Calculated properties

When CrNaSe2 (R-3m) is measured, the ordered moment is 2.36 μB (for Cr, powder neutron diffraction) and the saturation moment per atom is 0.75 μB (single crystal, in a saturating field, 2 K, SQUID magnetometry). At the r2SCAN level, CrNaSe₂ (space group Fd-3m) shows a highest magnetic moment on any atom of 3.02 Bohr magnetons, a magnetic polarization J of 0.43 T and an energy gain of the FM state over the most stable alternative spin configuration of 27 meV per magnetic atom.